DFT results

Crystal & Symmetry & Case & measured & Theory & Computed bandgap [eV] \\
\hline
Cd2SiO4 & I-42d & - & - & HSE06@PBE & 3.06 \\
BiSbSeTe$_2$ & - & two-dimensional structure, -1% biaxial strain in its plane & - & WC & 0.80 \\
Mg2ZnCl6 & C2/m & -1% biaxial strain in the (001) plane & - & HSE06@PBE & 6.19 \\
VPtSe2Te2 & P2/m & - & - & HSEsol & 0.00 \\
pyrite-type platinum dibismuthide & Pa$\bar{3}$ & - & band gap 0 eV (a metal, no gap) & LAK & 0.00 \\
TaNbB2 & Amm2 & +3% uniaxial strain along [100] & - & DFT-PBE & 0.00 \\
TiWO$_5$ & Pm & -2% biaxial strain in the (001) plane & - & r²SCAN+rVV10 & 1.68 \\
BaPbSn$_2$O$_6$ & I4mm & - & - & PW91 & 1.06 \\
zinc-blende Si$_{0.5}$Ge$_{0.5}$ & F$\bar{4}$3m & - & Si0.5Ge0.5 (alloy, amorphous): optical gap 1.43 eV (film, hydrogenated a-Si,Ge:H, about 50 at.% Ge, magnetron sputtered, Tauc plot) & GW (G₀W₀@PBE) & 1.04 \\
Au$_3$AgIn & P3m1 & - & - & DFT (LDA) & 0.00 \\
gallium nitride & - & - & band gap 3.5 eV (hexagonal, 0 K) & DFT (LDA) & 1.97 \\
MgZn7O8 & P3m1 & - & - & HSE03 & 2.46 \\